| formula | symmetry | system | method | remark | result | experiment |
|---|---|---|---|---|---|---|
| Al2GaN3 | P3m1, trigonal | S_N (next to 4 Al), 1 in 12 | PBE+D3 | - | computed largest spacing between adjacent energy levels near the Fermi level 1.787 eV; computed ε(lowest unoccupied) − ε(highest occupied) 0.000 eV | Al2GaN3 (alloy, P63mc): band gap 4.87 eV (film, optical transmittance and reflectance) |
| 21R-SiC | - | N_C (site 7 of 7), 4.76% N | PW91 | - | computed largest spacing between adjacent energy levels near the Fermi level 1.527 eV; computed ε(lowest unoccupied) − ε(highest occupied) 0.000 eV | undoped SiC (21R, R3m): band gap 2.86 eV (4.2 K, indirect, exciton gap (exciton binding energy not added)) |
| ordered Mg0.25Cd0.25Zn0.5O | Pm, monoclinic | neutral Cd_Mg, 32-atom cell | HSE06@PBE | - | computed largest spacing between adjacent energy levels near the Fermi level 2.182 eV; computed ε(lowest unoccupied) − ε(highest occupied) 2.182 eV | - |
| CdZnSe2 | P-4m2 | Mg substituting for Zn, 1 in 8 | HSE06@PBE | - | computed largest spacing between adjacent energy levels near the Fermi level 1.788 eV; computed ε(lowest unoccupied) − ε(highest occupied) 1.788 eV | undoped CdZnSe2 (alloy, F-43m): band gap 2.1 eV (experimental value quoted from Adachi's 2009 compilation) |
| ordered Ga1.5Al0.5O3 | R3, rhombohedral | Zn_Ga (site 1 of 3), 1 in 12 | r2SCAN | - | computed largest spacing between adjacent energy levels near the Fermi level 3.933 eV; computed ε(lowest unoccupied) − ε(highest occupied) 0.000 eV | Ga1.5Al0.5O3 (alloy, monoclinic beta, C2/m): band gap 5.15 eV (film, XPS energy loss onset) |
| TlSr2AsI2 | P-6m2, hexagonal | neutral Vac_As, under +0.75% of biaxial strain in the (0001) plane (on the ordered crystal's own axes), 24-atom cell | HSE06 | doubtful | computed largest spacing between adjacent energy levels near the Fermi level 0.293 eV; total spin moment per cell 1 μB | - |
| Cd4Se3S | P-43m | neutral Se vacancy, 32-atom cell | r2SCAN | - | computed largest spacing between adjacent energy levels near the Fermi level 1.312 eV; computed ε(lowest unoccupied) − ε(highest occupied) 1.312 eV | - |
| ordered W0.5Mo0.5Se2 | Pmma, orthorhombic | - | rev-vdW-DF2 | - | computed largest spacing between adjacent energy levels near the Fermi level 0.836 eV; computed ε(lowest unoccupied) − ε(highest occupied) 0.836 eV | W0.5Mo0.5Se2 (monolayer, P63/mmc): optical gap 1.57 eV (monolayer, 300 K, photoluminescence) |